formula  space group  case  expt.  functional  remark  volume [Å³ per atom]
Zr₃TiN₄O₂  Cm  -  -  MACE-MPA-0 (machine-learned potential)  -  13.5
lead silicide Pb₃Si  Pmma  -  -  BLYP  -  40.6
RbCsIn2Se4  P-6m2  -  -  TM  -  29.1
Ta-Mo-Ir compound TaMoIr₂  Pmmm  -  -  DFT (PBEsol)  -  15.1
Pb2SnSTe2  P3m1  -0.8% biaxial strain in the (0001) plane  -  HSE06 hybrid DFT  -  30.9
Cr-Rh compound CrRh₄  I4/mmm  -  -  DFT-LDA  -  12.8
RhPSe  P2₁3  -  -  DFT (PBEsol)  -  16.1
B1 ZrC  -  uniaxial strain ∥ [111]: +1%  unstrained ZrC (Fm-3m): volume = 12.98 Å³/atom (298 K, diffraction)  r2SCAN meta-GGA  -  13.1
LaCuOS  Cmme  -  LaCuOS (P4/nmm): volume = 17.00 Å³/atom (diffraction)  r2SCAN meta-GGA  -  18.3
Nb-Co-Al compound NbCo₂Al₃  P4/mmm  -  -  MACE-MPA-0 (machine-learned potential)  -  13.2
Nb-Ru-Pt compound NbRu₂Pt  C2/m  -  -  HSE03  -  14.6
Ta-Ni-Pt compound Ta₆NiPt₃  Amm2  (100) plane strained biaxially by -0.75%  -  PET-OMat-S (machine-learned potential)  -  16.7
In₂Ga₃N₃Bi₂  R3m  -  -  r2SCAN+SOC  -  19.3
lanthanum manganese silicide LaMn₂Si₂  I4/mmm  -  volume = 18.03 Å³/atom (diffraction)  LAK  doubtful  19.6
Au-Cu-Ag-In compound Au₂Cu₃AgIn₂  C222  -  -  DFT (PBEsol)  -  15.8
Ba2Sr2AsSbI2  P2/m  -  -  HSE06 hybrid DFT  -  41.8
Ag₂Hg₂P₂Se₇S  P1  -  -  r2SCAN meta-GGA  -  25.1
delafossite PdCoO₂  -  -  -  r2SCAN+SOC  -  10.2
rubidium gold sulfide RbAuS  P-6m2  -  RbAuS (Cmcm): volume = 29.63 Å³/atom (diffraction)  DFT-LDA  -  25.0
indium gallium aluminum phosphide In₂Ga₂AlP₅  R3m  -  -  PET-OMAD-S (machine-learned potential)  -  22.3
Zn₄SSe₂Te  I-42m  uniaxial strain ∥ [001]: -2%  -  HSE06 hybrid DFT  -  23.5
Al2In2NAsSb2  Fmm2  -  -  DFT (PBEsol)  -  24.2
Ti₄Pt₄GeSi₃  I-42m  -  -  DFT (PBEsol)  -  16.8
Pd-Au-Cd-Ag compound Pd₆Au₂CdAg₃  I4mm  -  -  DFT (PBEsol)  -  15.7